Calculations on 1T-tin disulfide with HSE06@PBE yield a calculated smallest direct gap of 2.557 eV. Measurements on SnS2 (P-3m1) find a smallest direct gap of 2.88 eV (CdI2 type, single crystal, forbidden direct transitions, optical absorption).
With DFT (LDA), we obtain for Al1 As3 In2 (space group Imm2) (remark: doubtful: the gap is so narrow that the bands may be inverted) a hole mass (harmonic mean over directions) of 0.060 m_e.
Calculations on As3 Bi1 Y4 (space group Pm-3m) with PET-OMAD-S (machine-learned potential) yield a shear modulus (Hill average) of 42.86 GPa, a Young's modulus (Hill average) of 107.8 GPa, a highest zone-centre vibration of the computed cell of 209.5 cm⁻¹, an energy of mixing from YAs and YBi in the Fm-3m structure of 72.06 meV/atom, a Poisson's ratio (Hill average) of 0.258 and a longitudinal speed of sound in a polycrystal of 4.524 km/s.
With DFT-r2SCAN, we obtain for alpha-ThSi2-type lanthanum disilicide (space group I4_1/amd) (constrained to the SrSi2 lattice) a density of states within about 0.2 eV of the Fermi level of 0.429 states/eV per atom, a Drude plasma energy (mean over directions) of 4.725 eV, a Drude plasma energy (in the basal plane) of 4.811 eV, a Drude plasma energy (along c) of 4.548 eV, a resistivity times mean free path, ρλ (mean over directions) of 15.46 10⁻¹⁶ Ω m² and a resistivity times mean free path, ρλ (in the basal plane) of 14.88 10⁻¹⁶ Ω m².
With DFT-PBEsol, we obtain for 6H-silicon carbide ([0001] axis strained uniaxially by -0.8%) a lattice constant a of 3.083 Å, a lattice constant c of 14.99 Å, a density of 3.237 g/cm³, a mean distance to the nearest neighbour of 1.881 Å, a shortest distance from C to its first shell of neighbours of 1.879 Å and a longest distance from C to its first shell of neighbours of 1.886 Å. In experiments on unstrained SiC (6H, P63mc), a = 3.073, c = 15.079 Å and the density is 3210 kg/m³ (300 K).
Calculations on perovskite Ti3AlC with DFT-PBEsol (remark: without LO-TO splitting) yield a top optical phonon of 709 cm-1.
With DFT-PBE, we obtain for L10 TiGa (space group P4/mmm) a density of states within about 0.2 eV of the Fermi level of 0.731 states/eV per atom, a mean Fermi velocity of 4.136 10⁵ m/s, a Drude plasma energy (mean over directions) of 4.867 eV, a Drude plasma energy (in the basal plane) of 5.160 eV, a Drude plasma energy (along c) of 4.222 eV and a resistivity times mean free path, ρλ (mean over directions) of 9.608 10⁻¹⁶ Ω m².
Calculations on Ti2CS (space group P63/mmc) (-2% biaxial strain in the (0001) plane) with DFT-r2SCAN yield a volume of 12.1 Å³/atom. Experiment gives unstrained Ti2CS (P63/mmc) a volume of 12.49 Å³/atom (diffraction).
With DFT-PBE, we obtain for C1 Ni2 (space group I4/mcm) (constrained to the Ni2B lattice) a calculated band gap of 0.00 eV.
With PET-OMat-S+D3(BJ) (machine-learned potential), we obtain for magnesium sulfide (MgS) (space group P6_3mc) a volume of 22.2 Å³/atom. As measured, MgS (Fm-3m) has a volume of 17.61 Å³/atom (diffraction).
With DFT (LDA), we obtain for wurtzite zinc telluride (space group P6_3mc) (pressurized to 6 GPa) a hole mass (harmonic mean over directions) of 0.241 m_e. As measured, ZnTe (zincblende, F-43m) at ambient pressure has a hole mass of 0.65 m_e (300 K).
Calculations on Li1 O2 Tl1 (space group I4_1/amd) with DFT-r2SCAN yield a density of 8.476 g/cm³, a mean distance to the nearest neighbour of 2.257 Å, a lattice constant a of 4.574 Å, a lattice constant c of 9.115 Å and a mean distance from the Tl site to its 6 nearest neighbours of 2.274 Å. Experiment gives Li1 O2 Tl1 (I41/amd) a = 4.547, c = 9.255 Å (β, tetragonal α-LiFeO2 type, X-ray diffraction).
Calculations on hcp zinc (space group P6_3/mmc) with DFT-r2SCAN yield a volume of 14.4 Å³/atom. As measured, Zn (P63/mmc) has a volume of 15.21 Å³/atom (diffraction).
With GFN1-xTB (tight binding), we obtain for Ge1 Si3 (space group P-4m2) ((110)-plane biaxial strain: +3.6%) a volume of 23.4 Å³/atom.
With DFT (LDA), we obtain for Cu3 Sn1 (space group P6_3/mmc) (constrained to the Ni3Sn lattice) a density of states within about 0.2 eV of the Fermi level of 0.232 states/eV per atom.
Calculations on Cl1 F3 Rb4 (space group Pm-3m) with PET-OMAD-S (machine-learned potential) yield a transverse speed of sound in a polycrystal of 1.895 km/s and an elastic Debye temperature of 211.0 K.